First-principles data

## monoclinic PdNi3GeSi3 [Pm, #6]
r²SCAN results
shortest Ge–neighbor distance in the first coordination shell: 2.400 angstrom
distance from germanium to the furthest atom in its first coordination sphere: 2.698 angstrom

## BaSrTiSnO6 [Pmmm]
RPBE results
theoretical smallest valence-to-conduction band gap at the same k-point: 2.896 eV

## monoclinic ordered Hf0.6Zr0.4N [C2/m, #12]
PBE results
shortest Hf–neighbor distance in the first coordination shell: 2.239 angstrom
distance from hafnium to the furthest atom in its first coordination sphere: 2.278 angstrom

## trigonal Cs3Sb2I9 [P-3m1, #164], +2.4% isotropic strain within the (0001) plane
LDA results
theoretical band gap Eg: 1.50 eV
measured: unstrained Cs3Sb2I9 (layered perovskite, P-3m1): band gap = 2.05 eV

## NbW6 [Fmmm], -0.5% uniaxial strain along [001]
GFN1-xTB (tight binding) results
E_strain: 0.438 meV atom⁻¹
stress along the uniaxial loading direction (positive for tension): -1.835 GPa

## delta-NbN
PBEsol results
E_form: -1.39 eV atom⁻¹
measured: NbN (hexagonal): formation enthalpy = -56.8 kcal/mol

## W5Co [Cmmm], at 2.5 GPa
LDA results
mean density of states in a window of roughly ±0.2 eV centred on EF: 0.968 states/eV per atom
spin polarisation near the Fermi level: -17.48 %
largest on-site spin moment: 1.002 μ_B

## tetrataenite (NiFe)
PBE results
remark: doubtful
Fermi-surface average of vF: 4.591 10⁵ m/s

## orthorhombic KTiSSe [Pmm2, #25]
LDA results
a: 3.896 angstrom
lattice constant b: 4.041 angstrom
c-axis lattice parameter: 7.155 angstrom
crystallographic density Dx: 2.919 g/cc
mean distance to the closest neighbouring atom: 2.503 angstrom

## trigonal SnSi5C6 [P3m1, #156], -1.6% isotropic strain within the (0001) plane
PBE+D3 results
V/N: 11.0 A^3/atom

## Ga2Sb4Te9, two-dimensional structure
HSEsol results
remark: doubtful: the step to a band edge, which was taken from another method's bands, may not hold here
conduction band minimum below the vacuum level: 4.47 eV

## Ta2VTiSi4 [Pmm2]
PBEsol results
E_form: -0.42 eV atom⁻¹

## cubic AgNbO3 [Pm-3m, #221]
r²SCAN results
V/N: 12.4 A^3/atom
measured: AgNbO3 (Pbcm): volume = 12.15 Å³/atom (292 K, diffraction)

## trigonal Hf5TaC4 [P-3m1, #164], lattice fixed to that of Hf5VC4
PBE results
remark: doubtful: the k-mesh, or the interpolation on it, may be too coarse
mean density of states in a window of roughly ±0.2 eV centred on EF: 0.347 states/eV per atom

## rhombohedral Ti8C5 [R-3m, #166], P = 4 GPa
rSCAN results
mean density of states in a window of roughly ±0.4 eV centred on EF: 0.465 states/eV per atom

## SiGe [Pmma], -2% biaxial strain in the (010) plane
GW (G0W0@PBE) results
remark: doubtful: the step to a band edge, which was taken from another method's bands, may not hold here
theoretical band gap Eg: 0.49 eV
measured: Si0.5Ge0.5 (alloy, amorphous): optical gap = 1.45 eV (film, hydrogenated a-Si,Ge:H, about 50 at.% Ge, glow discharge, Tauc plot)

## zinc-blende InSb [F-43m]
PBEsol results
a: 6.523 angstrom
crystallographic density Dx: 5.662 g/cc
mean distance to the closest neighbouring atom: 2.824 angstrom
shortest In–neighbor distance in the first coordination shell: 2.824 angstrom
distance from indium to the furthest atom in its first coordination sphere: 2.824 angstrom
measured: a = 6.479 Å (cubic), density = 5.77 g/cm³ (300 K)

## orthorhombic Fe2Co3MnNi2 [Pmmm, #47]
PBEsol results
remark: doubtful
mean density of states in a window of roughly ±0.2 eV centred on EF: 0.915 states/eV per atom
spin polarisation near the Fermi level: -24.44 %

## trigonal ordered In0.75Ga0.25Se [P3m1, #156], +2.4% [1-100] uniaxial strain, lateral dimensions fixed
PBE+D3(BJ) results
theoretical smallest valence-to-conduction band gap at the same k-point: 0.173 eV

## monoclinic ordered W0.6Mo0.4C [Cm, #8]
PBEsol results
E_form: -0.23 eV atom⁻¹

## HfZrS4, sheet
r²SCAN results
valence band maximum below the vacuum level: 6.78 eV

## alpha-CdSO4 [Pmn2_1, #31], -4.5% [001] uniaxial strain
PBE results
E_strain: 5.614 meV atom⁻¹
stress along the uniaxial loading direction (positive for tension): -2.847 GPa

## trigonal In4GaB3N8 [P3m1, #156]
r²SCAN results
crystallographic density Dx: 6.143 g/cc
mean distance to the closest neighbouring atom: 1.794 angstrom
a: 3.156 angstrom
c-axis lattice parameter: 21.10 angstrom
⟨d⟩ from the B site to its 4 NNs: 1.794 angstrom

## monoclinic ordered WSe1.25Te0.75 [Cm, #8], +5.4% [100]/[010] shear strain
PBE+D3(BJ) results
theoretical band gap Eg: 0.80 eV

## monoclinic Zn4S3O [Cm, #8]
MACE-MPA-0 (machine-learned potential) results
V/N: 18.0 A^3/atom

## cubic AlF3
PBE results
electron band mass: 0.54 m_0

## monoclinic HfTi2N3 [C2/m, #12], +1.5% isotropic strain within the (001) plane
PBEsol results
mean density of states in a window of roughly ±0.4 eV centred on EF: 0.392 states/eV per atom
E_strain: 7.538 meV atom⁻¹
mean in-plane stress σ∥ (positive = tensile): 8.014 GPa

## hexagonal TiNbN2 [P-6m2, #187], P = 4 GPa
PET-OMat-S (machine-learned potential) results
V/N: 10.2 A^3/atom

## cinnabar (HgS), -3% biaxial strain in (0001), no Poisson relaxation
revPBE+D3(BJ) results
electron band mass: 0.63 m_0
measured: unstrained HgS (sphalerite, F-43m): electron mass = 0.045 m_e

## YSc2N3 [Immm]
PBEsol results
a: 3.247 angstrom
lattice constant b: 4.626 angstrom
c-axis lattice parameter: 9.768 angstrom
crystallographic density Dx: 4.999 g/cc
mean distance to the closest neighbouring atom: 2.254 angstrom

## ScGa2AlN4 [P-42m]
HSEsol results
theoretical band gap Eg: 3.83 eV

## rhombohedral TiSi3O8 [R-3m, #166], -2.25% isotropic strain within the (11-20) plane
PBEsol results
remark: doubtful
electron band mass: 3.53 m_0